AlPS4 [P-42c], +3% biaxial strain in the (001) plane by LDA => volume per atom 22.8 Å³/atom; vs measured: unstrained AlPS4 (P222): volume = 23.99 Å³/atom (diffraction)
TiRuAgAl [No. 216] by PET-OMAD-S (machine-learned potential) (remark: without LO-TO splitting) => maximum zone-center phonon frequency (no LO-TO splitting) 285 1/cm
InGaAsSb [No. 25] by PBE => cell parameter a 4.360 Å, lattice constant b 4.396 Å, lattice parameter c 6.227 Å, crystal density 5.304 g/cc, mean distance to the closest neighbouring atom 2.626 Å, shortest Sb nearest-neighbour distance 2.679 Å
Sn7Si5 [P3m1], -1% biaxial strain in the (0001) plane by PBEsol => volume per atom 27.9 Å³/atom
CoNi2Cu2 [R-3m] by WC => calculated bandgap 0.00 eV
cubic HfO₂ by LDA => hole effective mass (harmonic mean over directions) 0.706 m_0
MgGeN2 [P3m1] by RPBE => C44 51.42 GPa
ordered Sn₀.₅Ge₀.₅O₂ [No. 82] by PBE => volume per atom 19.6 Å³/atom
Al₂PBi [No. 160] by RPBE => total density of states (TDOS) at E_F 0.024 states/eV per atom
Cd3PSb [Cmme], on the lattice of Cd3PAs by LDA => near-Fermi-level density of states (DOS, window half-width ≈ 0.2 eV) 0.255 states/eV per atom
PbSi₄CGe₄ [No. 44], under biaxial strain of +2% in the (001) plane by r2SCAN => near-Fermi-level density of states (DOS, window half-width ≈ 0.2 eV) 0.112 states/eV per atom, energy difference ΔE with respect to the unstrained lattice 7.053 meV/atom, ⟨σ_∥⟩ (tension positive) 2.734 GPa
CeRu₂Si₂ [No. 139], under biaxial strain of -1% in the (001) plane by PBEsol => energy difference ΔE with respect to the unstrained lattice 3.707 meV/atom, ⟨σ_∥⟩ (tension positive) -3.312 GPa
Sc₅NiSb₃ [No. 193] by LAK => near-Fermi-level density of states (DOS, window half-width ≈ 0.4 eV) 0.844 states/eV per atom
gamma-P₃N₅ [No. 44], -3.6% (001) biaxial strain, out-of-plane dimension fixed by PBE+D3(BJ) => CBM effective mass 1.27 m_0
TiSi [No. 65], +1.6% [001] uniaxial strain, lateral dimensions fixed by LDA (remark: without LO-TO splitting) => maximum zone-center phonon frequency (no LO-TO splitting) 352 1/cm
InGaZnO4 [R3m], -3% uniaxial strain along [0001] by MACE-MPA-0 (machine-learned potential) => energy difference ΔE with respect to the unstrained lattice 5.579 meV/atom, stress along the uniaxial loading direction (positive for tension) -4.723 GPa
Hf₃Al₃C₅ [No. 194], under biaxial strain of +2% in the (0001) plane by r2SCAN => cell parameter a 3.385 Å, lattice parameter c 27.13 Å, crystal density 8.344 g/cc, mean distance to the closest neighbouring atom 2.147 Å, shortest C nearest-neighbour distance 1.954 Å, distance from carbon to the furthest atom in its first coordination sphere 2.376 Å
Y3Al2GaO9 [P-3m1] by MACE-MPA-0 (machine-learned potential) (remark: without LO-TO splitting) => maximum zone-center phonon frequency (no LO-TO splitting) 850 1/cm
SnSi₂Ge₃ [No. 119] by PBEsol => volume per atom 23.4 Å³/atom
CdZnW₂O₈ [No. 3] by PBEsol => heat of formation -1.93 eV atom⁻¹
ordered Sn₀.₅Ge₀.₅Se₂, 2D sheet by PBEsol => calculated bandgap 0.21 eV
Mn [No. 229], at a pressure of 9 GPa by PBEsol => cell parameter a 2.728 Å, crystal density 8.986 g/cc, mean distance to the closest neighbouring atom 2.363 Å, shortest Mn nearest-neighbour distance 2.363 Å, distance from manganese to the furthest atom in its first coordination sphere 2.363 Å, (V − V_0)/V_0 -3.136 %; vs measured: Mn (body-centred cubic) at ambient pressure: density = 7.43 g/cm³
Ca₃La₃Sn₂ [No. 47] by revPBE (remark: doubtful: it includes the strain energy of another functional's geometry) => heat of formation -0.36 eV atom⁻¹
Ti4VCN4 [R3m] by GFN1-xTB (tight binding) => volume per atom 8.8 Å³/atom
ordered In₀.₂Al₀.₈Sb [No. 8] by SevenNet-l3i5 (machine-learned potential) => Debye temperature Θ_D from the average sound velocity 202.5 K
Hf₃TiAl₂C₂ [No. 164], under biaxial strain of +1.5% in the (0001) plane by PBE => near-Fermi-level density of states (DOS, window half-width ≈ 0.4 eV) 0.343 states/eV per atom, energy difference ΔE with respect to the unstrained lattice 6.736 meV/atom, ⟨σ_∥⟩ (tension positive) 4.557 GPa
Eu2OTe [R-3m], +1.6% uniaxial strain along [11-20] by PBE => average Fermi velocity 1.441 10⁵ m/s, maximum site-projected spin moment 6.601 μB, energy difference ΔE with respect to the unstrained lattice 0.677 meV/atom, stress along the uniaxial loading direction (positive for tension) 0.643 GPa
RbYS2 [R-3m] by RPBE => hole effective mass (harmonic mean over directions) 0.625 m_0
CdAl4O7 [C2/c], +2.4% uniaxial strain along [100] by PBE0@PBE => calculated E_g (direct) 5.606 eV
Al3B5N8 [Amm2], at 6 GPa by r²SCAN+D3(BJ) => distance from boron to the furthest atom in its first coordination sphere 1.507 Å, (V − V_0)/V_0 -11.93 %
MgCdZn2O4 [Amm2], +0.8% uniaxial strain along [010] by PBEsol => cell parameter a 3.307 Å, lattice constant b 7.917 Å, lattice parameter c 8.254 Å, crystal density 5.094 g/cc, mean distance to the closest neighbouring atom 1.990 Å, shortest Cd nearest-neighbour distance 2.123 Å
ordered Mg₀.₂₅Zn₀.₇₅O [No. 156] by PBEsol => cell parameter a 3.251 Å, lattice parameter c 20.73 Å, crystal density 4.978 g/cc, mean distance to the closest neighbouring atom 1.973 Å, shortest O nearest-neighbour distance 1.962 Å, distance from oxygen to the furthest atom in its first coordination sphere 1.986 Å